First-principles data

Compound	Symmetry	Case	observed	Theory	Remark	Result
Cd3SeS2	Imm2	(100) surface, 6.3 Å film	-	HSE06@PBE	-	electron affinity 3.9 eV
As2 B3 Sb1	Imm2	(010) surface plane, 20.9 Å thin film	-	HSEsol	-	calculated band gap 0.6 eV
cubic NbC	-	-	volume = 11.16 Å³/atom (diffraction)	rVV10	-	volume 12 Å³/atom
Pb1 Se2 Sn1	P4/mmm	-	-	TPSS	-	volume 29 Å³/atom
Nb1 Ru3 Ta2	P4/mmm	(110) surface plane, 4.3 Å thin film	-	PET-OMat-S (machine-learned potential)	-	surface energy 2.2 J/m2
Sn4S6TeSe	Pm	-	-	PET-OMat-S (machine-learned potential)	doubtful: it includes the strain energy of another functional's geometry	energy of mixing from Sn2S3Se and Sn2S3Te in the Pm structure 0.108 meV/atom
Al5 Co2	C2/m	-	Al5 Co2 (P63/mmc): density = 4.329 g/cm³ (X-ray)	GGA-PBE	-	lattice constant a 8.469 Å; lattice constant b 3.627 Å; lattice constant c 6.151 Å; density 4.478 g/cm³; mean distance to the nearest neighbour 2.560 Å; β of the conventional cell 97.19 °
N1 W1	P6_3mc	-	N1 W1 (δ, WC-type, P-6m2): formation enthalpy = -24.5 kJ/mol (298 K)	RPBE	doubtful: it includes the strain energy of another functional's geometry	energy of formation 0.1 eV/atom
Bi1 Ge2 Sb3 Te8	Pm	-	-	PET-MAD-S 1.6 (machine-learned potential)	doubtful: it includes the strain energy of another functional's geometry	energy of formation -0.1 eV/atom
Mo1 Te4 W1	Cm	-	-	GLLB-SC	-	hole mass (harmonic mean over directions) 1.501 m_e
CSi3	P3m1	neutral C vacancy, 36-atom cell	-	GGA-PBEsol	-	density of states within about 0.4 eV of the Fermi level 0.175 states/eV per atom
orthorhombic-I HfO2	Pbca	(001) surface plane, 15.1 Å thin film	HfO2 (phase not stated): electron affinity = 2.5 eV	vdW-DF-C09	-	electron affinity 3.9 eV
In1 N5 Sc3 Y1	Cm	neutral vacant Sc site (Vac_Sc) (site 2 of 3), supercell of 30 atoms	-	GGA-PBEsol	-	mean outward shift of the defect site's first shell of neighbours 0.174 Å; largest shift of a host atom 0.236 Å
Al1 Ga1 P1 Sb1	R3m	-	-	GGA-PBEsol	-	energy of formation -0.2 eV/atom
TaNbC	P3m1	V substituting for Nb, 16.7% V	-	LAK	-	density of states within about 0.4 eV of the Fermi level 0.293 states/eV per atom
Al1 C1 Mo1 Nb1	P-6m2	Cd on the Al site (Cd_Al) (next to 6 Al and 6 Nb), 12.5% Cd doping	-	GGA-PBE	-	lattice constant a 3.089 Å; lattice constant c 13.72 Å; mean distance from the doped site to its 12 nearest neighbours 3.011 Å; change in volume per atom 1.262 %
C15 CaAl2	-	Pb on the Al site (Pb_Al), site fraction 1/32	-	DFT-LDA	-	density of states within about 0.4 eV of the Fermi level 0.480 states/eV per atom
Mo2 S1 Se3	P3m1	neutral antisite S on the Mo sublattice (S_Mo) (next to 3 S and 3 Se), supercell of 24 atoms	-	vdW-DF2	doubtful: the moment doesn't fit the electron count, so bands are partly filled on this k-mesh	net spin moment of the cell 0.632 μB; largest spin moment on one atom 0.110 μB
ZrTiSe4	-	sheet	-	GGA-PBE	-	work function 5.3 eV
Ca1 Pd2 Si2	I4/mmm	Ge on the Si site (Ge_Si), site fraction 1/10	-	r²SCAN	-	lattice constant a 4.205 Å; lattice constant c 9.916 Å; mean distance from the doped site to its 5 nearest neighbours 2.517 Å; change in volume per atom 0.771 %
Bi1 In2 Sb1	P4mm	nanosheet, 1-layer slab	-	PBE+D3(BJ)	doubtful	cleavage energy 1.0 J/m2
Br1 I1 Pb1	R3m	nanosheet, 1-layer slab	-	vdW-DF-cx	doubtful	electron affinity 4.1 eV
Al3 In3 Se4 Te2	-	nanosheet	-	r²SCAN	-	hole mass (harmonic mean over directions) 0.291 m_e
In2SeS	P-3m1	sheet, 1 layer	-	HSE06@PBE	-	calculated band gap 2.4 eV
Br2 Cs1 I1 Tl1	P4/mmm	-	-	MACE-MPA-0 (machine-learned potential)	-	elastic Debye temperature 102.4 K
Ag1 Al1 Sc2	Fm-3m	-	-	LDA (VWN)	doubtful	density of states within about 0.4 eV of the Fermi level 0.862 states/eV per atom
Al3 As3 Bi2 Ga3 Sb1	Cm	(010) surface plane, 12.8 Å thin film	-	DFT-LDA	-	ionization energy 4.7 eV
β-Si3N4	-	O on the N site (O_N) (site 1 of 2), site fraction 1/16	-	GGA-PBEsol	-	mean distance from the doped site to its 3 nearest neighbours 1.806 Å; change in volume per atom 0.831 %
Hf1 O2 S4 Sr2 Zr1	C2/m	-	-	GGA-PBE	-	mean electron mass 0.30 m_e
Mo1 Se1 Te1	C2/m	nanosheet, 1-layer slab	-	PET-MAD-S 1.6+D3(BJ) (machine-learned potential)	-	energy of formation -0.4 eV/atom
Al3 As4 Ga2 Sb1	R3m	(11-20) surface plane, 8.1 Å thin film	-	r²SCAN	-	electron affinity 4.1 eV
Cd2 Se1 Te1	P3m1	-	-	DFT-LDA	-	energy of formation -0.4 eV/atom